First-principles data

DFT (PBEsol) predicts that GeSiCSn (P3m1) has an a-axis length of 3.705 Å, a unit-cell parameter c of 6.173 Å, a D<sub>calc</sub> of 5.237 g/cm³, a mean NN distance of 2.100 Å, a shortest Sn–X distance (X in the first shell) of 2.254 Å and a longest Sn–neighbour distance in the first coordination sphere of 2.254 Å.

Buckingham (force field) predicts that alpha-PbO2-type titanium dioxide (uniaxially strained by +0.5% along [001]) has an average volume per atom of 10.0 Å^3/atom. When unstrained TiO2 (P42/mnm) is measured, the volume is 10.39 Å³/atom (diffraction).

PET-OMat-S (machine-learned potential) gives RuCuAl (Imma) a minimum optical phonon frequency ω<sub>min</sub> at the Γ point (imaginary modes negative) of -90.22 cm-1.

r2SCAN+rVV10 predicts that nickel(II) bromide (R-3m) (ε<sub>biax</sub> = +1.6% in the (0001) plane) has a magnetic moment per atom of 0.67 μB per atom.